monoclinic GaNSiSr2 in P21/m
functional: DFT-PBEsol
E_form: -0.7 eV atom⁻¹

tetragonal Co4Si in I4/m, spins alternating (001) planes
functional: DFT-PBEsol
DOS within ~0.4 eV of E_F: 1.545 states/eV per atom
maximum local spin moment: 0.000 μ_B
energy difference ΔE relative to the calculation started from ferromagnetic (FM) order: 15.23 meV per Co atom

C38-type AlGeMn, -2.25% biaxial strain in the (001) plane
functional: DFT-PBEsol
mean atomic volume: 14 A^3/atom
expt.: unstrained AlGeMn (P4/nmm): volume 15.15 Å³/atom (diffraction)

beta-HgS, -3.6% uniaxial strain along [111]
functional: DFT-HSE06
strain energy E_s: 8.358 meV atom⁻¹
σ_uniaxial (tensile > 0): -2.553 GPa

monoclinic AuScSe3Sr in P21/m
functional: PET-OMAD-S (machine-learned potential)
wavenumber of the lowest-lying optical phonon at the Brillouin zone centre (negative if imaginary): 32.20 cm⁻¹

tetragonal Ge2MoZr2 in P4/mbm, +3% biaxial strain in the (100) plane, other dimensions held
functional: DFT-r2SCAN
calculated energy gap: 0.0 eV

ZnMn2TiO6 in R3, -0.75% biaxial strain in the (0001) plane
functional: DFT-r2SCAN
remark: doubtful
harmonic average of the effective mass of holes over crystal directions: 2.582 m0

Au7Pb in Fm-3m
functional: mBEEF
remark: doubtful
DOS within ~0.2 eV of E_F: 0.342 states/eV per atom

rhombohedral CaCdHP in R-3m
functional: MACE-MPA-0+D3(BJ) (machine-learned potential)
remark: without LO-TO splitting
highest-frequency Γ mode without LO–TO splitting: 1194 cm⁻¹

trigonal MoTe8VW2 in P3m1, +0.75% biaxial strain in the (0001) plane
functional: MS0
maximum local spin moment: 1.169 μ_B

rhombohedral AsBiZr2 in R-3m
functional: PET-MAD-S 1.6 (machine-learned potential)
E_form: -0.9 eV atom⁻¹

cubic F6NbZn in Fm-3m, -1% biaxial strain in the (001) plane
functional: DFT-PBEsol
mean atomic volume: 16 A^3/atom

rhombohedral GaIn2N5Sc2 in R3m, at 20 GPa
functional: DFT-PBEsol
mean atomic volume: 10 A^3/atom

orthorhombic AgAlCd2Se4 in Pmm2
functional: DFT-PBEsol
remark: doubtful: it relaxed to a cell whose proportions differ from the given one's by over 8%
mean atomic volume: 26 A^3/atom

tetragonal AlCCoFe2 in P4/mmm
functional: DFT-PBEsol
wavenumber of the lowest-lying optical phonon at the Brillouin zone centre (negative if imaginary): 151.8 cm⁻¹

tetragonal Ag6Ni in I4/mmm
functional: DFT (LDA)
DOS within ~0.2 eV of E_F: 0.464 states/eV per atom

CuPN2 in I-42d, -2.4% uniaxial strain along [001]
functional: DFT-PBEsol
E_onset (α = 10 μm⁻¹): 3.087 eV
R(589 nm): 23.01 %
real part of the complex refractive index at 589 nm: 2.844
Im(ñ) at 589 nm: 0.024
real part of the complex refractive index at 193 nm: 2.261
Im(ñ) at 193 nm: 0.862

monoclinic CdPb6Se8Sn in P2/m, -1% uniaxial strain along [100]
functional: DFT-PBEsol
strain energy E_s: 0.427 meV atom⁻¹
σ_uniaxial (tensile > 0): -0.469 GPa

CuAu-I-type MnPt, +1% biaxial strain in the (100) plane
functional: DFT-PBEsol
remark: doubtful: the run may have ended in a false, metastable or unconverged electronic or spin state
DOS within ~0.4 eV of E_F: 0.621 states/eV per atom

rhombohedral Pt3W in R-3m
functional: MACE-MPA-0 (machine-learned potential)
G_VRH: 76.72 GPa
E_Hill: 210.1 GPa
elastic stiffness coefficient c11: 371.6 GPa
elastic stiffness coefficient c12: 224.6 GPa
elastic stiffness coefficient c13: 183.3 GPa
elastic stiffness coefficient c33: 485.8 GPa

orthorhombic AuPd2PtZn in Cmcm
functional: vdW-DF-C09
remark: doubtful: it includes the strain energy of another functional's geometry
E_form: -0.2 eV atom⁻¹

orthorhombic Cd2HgSe4Zn in Imm2
functional: DFT-HSE06
E_form: -0.7 eV atom⁻¹

hexagonal AlInS3 in P63/mmc, -2% biaxial strain in the (10-10) plane
functional: DFT-PBEsol
harmonic average of the effective mass of holes over crystal directions: 0.626 m0
strain energy E_s: 6.277 meV atom⁻¹
average in-plane stress (tensile positive): -2.444 GPa

Ga3Hg3Se4Te2, freestanding sheet
functional: DFT (LDA)
remark: doubtful
WF: 5.2 eV